Calculated properties

- beta-CoAl: DFT-PBEsol volume 11 Å^3/atom
- KLaO2 in No. 166: DFT-PBE volume 19 Å^3/atom [experimental value: volume 18.49 Å³/atom (diffraction)]